formula, symmetry, system, method, calculated E_g [eV], expt.
tetragonal Li2MgZnP2, "I-42d, #122", -, DD-r2SCANH with spin-orbit coupling, 2.29, -
triclinic Ca4Sc7HfZr4AsS23, "P1, #1", -, DD-r2SCANH with spin-orbit coupling, 2.08, -
tetragonal In4SbAsP2, "I-42m, #121", -, hybrid DFT (HSE06), 0.67, -
cubic CoCuAl2, "Fm-3m, #225", -, hybrid DFT (HSE06), 0.00, -
orthorhombic BaCu2Te2, "Pnma, #62", -, hybrid DFT (HSE06), 1.28, -
2H-tungsten sulfoselenide, "P63mc, #186", -, HSE06 with spin-orbit coupling, 1.37, "WSeS (P3m1): optical gap = 1.84 eV (film, 1 layer, photoluminescence band centre)"
monoclinic Y4AlO6(AsO4), "Cc, #9", -, hybrid DFT (HSE06), 5.44, -
monoclinic TiSnMoO7, "P21/c, #14", -, hybrid DFT (HSE06), 2.78, -
BaSr(O2)2, C2/m, start: r²SCAN, GW (G0W0@r2SCAN), 5.78, -
tetragonal LaCr4C4, "I4/m, #87", -, DFT (r2SCAN), 0.00, -
Te20O41, P1, -, hybrid DFT (HSE06), 4.05, -
tetragonal RbPb2I2Br3, "I-42m, #121", -, hybrid DFT (HSE06), 3.39, -
Sc2As, I4/mmm, -, DFT (r2SCAN), 0.00, -
orthorhombic NaTl11Pa4F32, "Amm2, #38", -, PBE0, 5.26, -
rhombohedral As2S9, "R32, #155", -, DD-RSH-CAM with spin-orbit coupling, 4.62, -
Zr2Ti19Al39, Pmmm, -, DFT (r2SCAN), 0.00, -